At the DFT (r2SCAN) level, rhombohedral SiB6 (space group R-3m, No. 166) shows a volume of 9.2 Å^3/atom. When SiB6 (Pm-3m) is measured, the volume is 10.06 Å³/atom (diffraction).

At the r2SCAN+U+rVV10 level, Magnéli phase W10O29 shows a ρ of 7.13 g/cm³, a formation energy with respect to competing phases of 15 meV/atom and a D(E_F) of 0.11 per eV per atom. Experiment gives W10O29 (P2/m) a density of 7.16 g/cm³ (monoclinic, X-ray density).

At the DFT (r2SCAN) level, cubic Sc32CrSb31 (space group Im-3m, No. 229) shows a maximum local magnetic moment of 4.10 μ_B, a saturation magnetization of 0.11 T and an abs(P(E_F)) of 49 %.

According to LDA against the same mixture relaxed again, hexagonal BaCuBi (space group P63/mmc, No. 194) (compare: mixture) has a LDA decomposition energy (compound minus competing-phase mixture) of 73 meV/atom.